Calculated properties

Calculations on Pt2Fe3Si2 (C2/m) with r2SCAN meta-GGA yield a polycrystalline longitudinal elastic wave velocity v_l of 4.754 km s⁻¹, a polycrystalline transverse sound velocity of 2.243 km s⁻¹ and a Debye temperature Θ_D from the average sound velocity of 319.0 K.
With PBEsol+SOC, we obtain for the (101) surface plane of CeSbTe (P4/nmm) (t_film = 7.8 Å) a surface energy of 0.78 J m-2.
Calculations on the (100) surface of SrCuCrAs2 (I-4m2) (6.0 Å film) with r2SCAN+rVV10 (remark: doubtful: it includes the strain energy of another functional's geometry) yield a surface energy of 1.24 J m-2.
Calculations on S substituting for O (next to 2 Cu) in Ca2CuO3 (Immm) (1 in 15) with MS1 yield an electronic DOS in a window of about ±0.4 eV centered on the Fermi energy of 0.128 states/eV per atom.
Calculations on Al2S2Te (C2/m) with r2SCAN+D3(BJ) yield a formation energy per atom of -0.96 eV/atom.
With r2SCANh, we obtain for CdIn2SnAs4 (I-42m) a calculated widest DOS gap near the Fermi level E_F of 0.348 eV and a calculated electronic gap between occupied and empty levels of 0.348 eV.
Calculations on the (010) surface of Mo3GeSi5 (Imm2) (19.3 Å film) with r2SCAN meta-GGA yield an electronic DOS in a window of about ±0.2 eV centered on the Fermi energy of 0.309 states/eV per atom.
Calculations on K substituting for Sr (10-fold site) in Sr3AlO4F (I4/mcm) (1 in 12) with DD-PBE0 yield a calculated electronic gap between occupied and empty levels of 0.000 eV, a net spin magnetisation per cell of 1 μ_B and a largest local magnetic moment (spin contribution) of 0.097 μ_B.
With PET-OMat-S (machine-learned potential), we obtain for a neutral N vacancy in Zr8ZnN4 (P-1) (26-atom cell, from the pure elements) a defect formation enthalpy ΔH_f of 3.78 eV.
Calculations on chlorine on the oxygen site (Cl_O) (site 1 of 6) in CdHg2SeO6 (P-1) (1 out of 24) with HSE06 hybrid DFT yield a calculated widest DOS gap near the Fermi level E_F of 1.589 eV, a calculated electronic gap between occupied and empty levels of 1.589 eV, a net spin magnetisation per cell of 1 μ_B and a largest local magnetic moment (spin contribution) of 0.202 μ_B.
Calculations on Ta5Co (C2/m) with HSE06 hybrid DFT (remark: doubtful: it includes the strain energy of another functional's geometry) yield a formation energy per atom of 0.06 eV/atom.
Calculations on silver on the indium site (Ag_In) in MgLaZnIn2 (I-4m2) (1 out of 10) with HSE06 hybrid DFT yield an electronic DOS in a window of about ±0.4 eV centered on the Fermi energy of 0.344 states/eV per atom.
Calculations on Ag4Al3GaS8 (C2) with rMS-RPBEl (remark: doubtful: it includes the strain energy of another functional's geometry) yield a formation energy per atom of -0.63 eV/atom.
Calculations on In4Sn5 (C2/m) with r2SCAN+SOC (remark: doubtful: it includes the strain energy of another functional's geometry) yield a formation energy per atom of 0.12 eV/atom.
With HISS, we obtain for the (001) surface plane of Cu2HfSSe2 (C2/m) (t_film = 19.9 Å) (remark: doubtful: it includes the strain energy of another functional's geometry) a surface energy of 0.31 J m-2.
With WC, we obtain for ordered Ta0.25Nb0.75B (Pm-3m) (remark: doubtful: it includes the strain energy of another functional's geometry) an enthalpy of mixing ΔH_mix from the Fm-3m end members TaB and NbB of -1.485 meV atom⁻¹.
With r2SCAN+SOC, we obtain for Sc4Au3Ge (R-3m) (remark: doubtful: it includes the strain energy of another functional's geometry) a formation energy per atom of -0.87 eV/atom.
Calculations on the (100) surface plane of CASN (P21) (t_film = 9.8 Å) with DFT-LDA yield an electron affinity (EA) of 1.45 eV.
With DFT (PBEsol), we obtain for the (100) surface of MgCd4S5 (I-4m2) (4.1 Å film) an electron affinity (EA) of 3.82 eV.
With SevenNet-0+D3(BJ) (machine-learned potential), we obtain for magnesium orthosilicate (P-3m1) a Voigt–Reuss–Hill shear modulus of 67.44 GPa, a Young's modulus (Voigt–Reuss–Hill average) of 168.8 GPa, a single-crystal elastic constant C11 of 170.1 GPa, a single-crystal elastic constant C12 of 72.09 GPa, a single-crystal elastic constant C13 of 62.09 GPa and a single-crystal elastic constant C33 of 312.6 GPa. Experiment gives Mg2SiO4 (Pnma) a Young's modulus of 198 GPa (296 K, from the bulk modulus and Poisson's ratio measured by Chung). Experiment gives Mg2SiO4 (β) a shear modulus of 114 GPa (298 K, Voigt-Reuss-Hill average).
With HSE06 hybrid DFT, we obtain for the (101) surface plane of BaMg2Bi2 (I4/mmm) (t_film = 17.6 Å) a calculated energy band gap of 0.94 eV.
Calculations on tin on the gallium site (Sn_Ga) in Nb10Ga6C (P-31m) (1 out of 12) with r2SCAN+SOC yield an electronic DOS in a window of about ±0.4 eV centered on the Fermi energy of 0.486 states/eV per atom.
With DFT (PBEsol), we obtain for the (100) surface plane of K2NaI3 (Immm) (t_film = 9.5 Å) a surface energy of 0.19 J m-2.
Calculations on a neutral vacancy on the hafnium sublattice (V_Hf) (14-fold site) in Hf2Zr2O (P4/mmm) (40-atom supercell, referenced to the pure elements) with r2SCAN+SOC (remark: doubtful) yield a defect formation enthalpy ΔH_f of 2.54 eV.
With B1WC, we obtain for GaAlAsSb (R3m) a calculated widest DOS gap near the Fermi level E_F of 0.546 eV and a calculated electronic gap between occupied and empty levels of 0.546 eV.
With HSE06 hybrid DFT, we obtain for the (001) surface plane of Y2Al3Si2 (C2/m) (t_film = 12.9 Å) (remark: doubtful: it includes the strain energy of another functional's geometry) a surface energy of 1.27 J m-2.
Calculations on nickel on the copper site (Ni_Cu) in CuWO3F2 (P21/m) (1 out of 4) with DSH yield a calculated widest DOS gap near the Fermi level E_F of 5.862 eV, a calculated electronic gap between occupied and empty levels of 5.862 eV, a net spin magnetisation per cell of 5 μ_B and a largest local magnetic moment (spin contribution) of 1.849 μ_B.
Calculations on a (100)-oriented slab of K2NaScF6 (ca. 12 Å thick, outermost fluorine exchanged for hydrogen) with HSE06 hybrid DFT yield an electron affinity (EA) of 1.25 eV.
Calculations on ilmenite-type sodium manganese trichloride with SCAN yield a calculated energy band gap of 3.34 eV.
Calculations on the (110) surface plane of Ta2AuAl (P4mm) (t_film = 6.0 Å) with MACE-MPA-0 (machine-learned potential) yield a surface energy of 1.82 J m-2.
With r2SCAN meta-GGA, we obtain for Sn substituting for Al in UAl3 (Pm-3m) (1 in 24) (remark: not the ground state; doubtful: it includes the strain energy of another functional's geometry) a substitutional energy of -0.05 eV.
With DFT (PBEsol), we obtain for the (10-11) surface plane of Co3Ge2 (R-3m) (t_film = 8.3 Å) an electronic DOS in a window of about ±0.2 eV centered on the Fermi energy of 1.238 states/eV per atom, a spin polarization ratio near the Fermi energy of -43.59 % and a largest local magnetic moment (spin contribution) of 1.225 μ_B.